DFT results

According to PET-OMat-S (machine-learned potential), tetragonal MgCr2Pd9 (I4/mmm, tetragonal) (remark: not the ground state) has a lowest optical phonon at the zone centre (negative if imaginary) of 54.20 cm⁻¹.

At the TM level, tetragonal YGa3 (I4/mmm, tetragonal) shows a density of states within about 0.4 eV of the Fermi level of 0.494 states/eV per atom.

According to hybrid DFT (HSE06), rhombohedral Mg2Cd3S4Te (R3m, rhombohedral) has a calculated smallest direct gap of 1.260 eV and a hole mass (harmonic mean over directions) of 0.465 m_e.

At the DFT (LDA) level, B2 CoFe (Pm-3m) shows a volume of 10.6 Å³/atom. In experiments on it, the volume is 11.66 Å³/atom (diffraction).